Simulation summary

1. rhombohedral MgZnIn4O8 (R3m): DFT-r2SCAN formation energy -1.94 eV per atom
2. rhombohedral tetraarsenic triselenide (R-3m), +0.75% strain applied along the [1-100] axis: r2SCAN+D3(BJ) mean transverse strain -0.367 %
3. trigonal Hf3ZrS5Te3 (P3m1): PBEsol+SOC theoretical band gap 0.00 eV
4. trigonal LaTiBiO6 (P312): DFT-PBEsol volume 14.2 Å³ per atom
5. Sb2Al3As5 (I-4m2), at 3 GPa: DFT-r2SCAN theoretical band gap 0.00 eV
6. trigonal AlAgSeS (P3m1): DFT-HSE06 formation energy -0.73 eV per atom
7. Zr5TaAu2 (P-4m2): BEEF-vdW volume 20.6 Å³ per atom
8. tetragonal InGaAl2Sb4 (I-4): DFT-r2SCAN (remark: doubtful) mean lattice thermal conductivity at 300 K 19.41 W/(m K), lattice thermal conductivity along the c axis at 300 K 18.33 W/(m K), mean lattice thermal conductivity at 300 K with a single isotope of each element 19.63 W/(m K)
9. orthorhombic MnFeAl3 (Cmcm): DFT-PBEsol mean distance from Mn to its 8 nearest neighbours 2.485 Å
10. tetragonal LaZn2Al2 (P4/mmm): optPBE-vdW formation energy -0.44 eV per atom
11. BeZn3S2Se2 (Cmm2): DFT-r2SCAN volume 19.7 Å³ per atom
12. orthorhombic Pb4S3Se (Pmmn): PET-OMat-S (machine-learned potential) (remark: without LO-TO splitting) highest zone-center phonon frequency 218 cm⁻¹
13. LaRu (P63/mmc): rSCAN volume 25.4 Å³ per atom
14. NbCd2 (P6/mmm): MACE-MPA-0 (machine-learned potential) elastic constant C44 33.85 GPa, Poisson's ratio (Hill average) 0.319, longitudinal speed of sound in a polycrystal 4.176 km/s, transverse speed of sound in a polycrystal 2.155 km/s, elastic Debye temperature 269.2 K
15. tetragonal Cd3SnSeTe3 (P4/mmm): PET-OMAD-S (machine-learned potential) elastic constant C44 16.73 GPa, Poisson's ratio (Hill average) 0.305, longitudinal speed of sound in a polycrystal 3.417 km/s, transverse speed of sound in a polycrystal 1.810 km/s, elastic Debye temperature 201.2 K
16. TiSi2-type titanium digermanide: DFT (LDA) volume 15.1 Å³ per atom [expt.: volume 15.97 Å³/atom (diffraction)]